First-principles data

With DFT-LDA, we obtain for SrPb2Hf3O9 in Cmmm a calculated energy gap of 3.0 eV.
Calculations on Ba3Zn2Pb2Si2 in Cm with MACE-MPA-0 (machine-learned potential) yield a cell volume per atom of 31 Å^3/atom.
With HSE06 hybrid DFT, we obtain for BeHg3S4 in P-43m (ε_biax = +2.4% in the (001) plane) a cell volume per atom of 23 Å^3/atom.
Calculations on C12H12S4 in P21/c (pressurized to 8 GPa) with SCAN yield an orientationally averaged effective hole mass (harmonic average) of 0.543 mₑ.
Calculations on Na3BrI2 in Cm (Imm2 order) with GGA-PBEsol yield a lattice parameter along the a axis of 8.365 Å, a lattice parameter b of 14.65 Å, a length of lattice vector c of 4.862 Å, a density of 2.756 g/cm^3 and an avg. NN distance rNN of 2.901 Å.
With GGA-PBEsol, we obtain for KNaSrCaI6 in R3 (-2% [11-20] uniaxial strain) a cell volume per atom of 42 Å^3/atom.
With HSE06+D3, we obtain for HgN3 in P21/c a lattice parameter along the a axis of 3.761 Å, a length of lattice vector c of 6.273 Å, a density of 5.836 g/cm^3, an avg. NN distance rNN of 1.416 Å and a β (conventional cell) of 111.0 degrees. Experimentally, it has a = 3.579 Å (diffraction, on the paper's own axes).
Calculations on FeCoIn in P3m1 with PET-OMat-S (machine-learned potential) yield a bulk modulus B of 122 GPa.
With MACE-MPA-0 (machine-learned potential), we obtain for La6AsP4Bi in C2/m a heat of formation of -1.5 eV/atom.
Calculations on Cd2HgMgTe4 in Cm with DFT-LDA yield an orientationally averaged effective hole mass (harmonic average) of 0.146 mₑ.
With SCAN+rVV10, we obtain for CaHF in P4/nmm a cell volume per atom of 13 Å^3/atom.
Calculations on C22H24S2 in P-1 (pressurized to 2 GPa) with r2SCAN meta-GGA yield a conduction-band effective mass of 4.39 mₑ.
Calculations on MnCoFe6Pt2Ni6 in Cm with HSE06 hybrid DFT yield a calculated energy gap of 0.0 eV.
Calculations on Mn4Al4Si3Ge in I4mm (spin-polarized, FM) with GGA-PBEsol yield a net magnetic moment μ of 0.5 μB/atom.
Calculations on La3Li3Sb4 in I-43d with PET-OMat-S (machine-learned potential) yield a bulk modulus B of 47 GPa.
With r2SCAN meta-GGA, we obtain for InBPSb in P3m1 (-2.4% [1-100] uniaxial strain) a strain averaged over the two transverse directions of 0.460 %.
Calculations on Mo3Ir2NiSi3 in P3m1 with RPA@r2SCAN yield a heat of formation of 0.1 eV/atom.
With GGA-PBEsol, we obtain for Cd6LaSc in P4/mmm a heat of formation of -0.3 eV/atom.
With r2SCAN meta-GGA, we obtain for orthorhombic tridymite (SiO2) in C2221 (-2% [100] uniaxial strain) a calculated energy gap of 6.3 eV. Experimentally, unstrained SiO2 (quartz, P3121) has a band gap of 9.0 eV (approximate).
With PET-OMat-S (machine-learned potential), we obtain for Ag5Pd3 in Amm2 a bulk modulus B of 111 GPa.
Calculations on Sr2Cu3O5 in Cmmm (-1.6% [100] uniaxial strain) with r2SCAN meta-GGA yield a lattice parameter along the a axis of 3.853 Å, a lattice parameter b of 19.51 Å, a length of lattice vector c of 3.478 Å, a density of 5.663 g/cm^3, an avg. NN distance rNN of 2.042 Å and a d_min(Cu–first shell) of 1.893 Å. As measured, Sr2Cu3O5 (Cmmm) has a = 3.929 Å (290 K, powder X-ray diffraction, on the paper's own axes).
With r2SCAN meta-GGA, we obtain for orthorhombic SrCuO2 (-2% [010] uniaxial strain) an electronic DOS in a window of about ±0.2 eV centered on the Fermi energy of 0.351 states/eV per atom, an electron spin polarization in an energy window around EF of -69.73 %, a maximum local spin moment of 0.566 Bohr magnetons, a strain energy Es of 2.065 meV atom⁻¹ and a uniaxial stress σ (positive in tension) of -2.509 GPa.
With GGA-PBEsol, we obtain for Ti4CoAg3 in P4/mmm (remark: doubtful: it relaxed to a cell whose proportions differ from the given one's by over 8%) a cell volume per atom of 15 Å^3/atom.
With GFN1-xTB (tight binding), we obtain for Si3Ge7 in I-4m2 (+1.6% [100] uniaxial strain) a strain energy Es of 1.831 meV atom⁻¹ and a uniaxial stress σ (positive in tension) of 1.529 GPa.
With DFT-LDA, we obtain for Y2Mn3RuSi4 in P-4m2 a net magnetic moment μ of 0.6 μB/atom.
With GGA-PBEsol, we obtain for GaAl5P6 in P31m (+1% [11-20] uniaxial strain) (remark: without LO-TO splitting) an ω_max(Γ) of 431 cm-1.
With HSE06 hybrid DFT, we obtain for PbSn4HgSe6 in P2/m ((010) biaxial strain, ε∥ = +3%, ε⊥ = 0) a calculated energy gap of 0.0 eV.
Calculations on Pb5Si4C3 in Pm (pressurized to 1 GPa) with r2SCAN meta-GGA yield a cell volume per atom of 23 Å^3/atom.
Calculations on Fe5GaSn2 in I4/mmm with DFT-LDA (remark: doubtful: it relaxed to a cell whose proportions differ from the given one's by over 8%) yield a net magnetic moment μ of 0.4 μB/atom.
Calculations on rock-salt ZrN in Fm-3m with LAK yield a cell volume per atom of 12 Å^3/atom. Experimentally, it has a volume of 11.99 Å³/atom (diffraction).
With r2SCAN meta-GGA, we obtain for HfZr6In in Amm2 (+1.6% [001] uniaxial strain) a cell volume per atom of 23 Å^3/atom.
With GGA-PBEsol, we obtain for AgCuZnGeTe4 in I-4 (ε_biax = +2% in the (001) plane) an electronic DOS in a window of about ±0.2 eV centered on the Fermi energy of 0.122 states/eV per atom, a strain energy Es of 3.503 meV atom⁻¹ and a mean in-plane stress (negative in compression) of 1.000 GPa.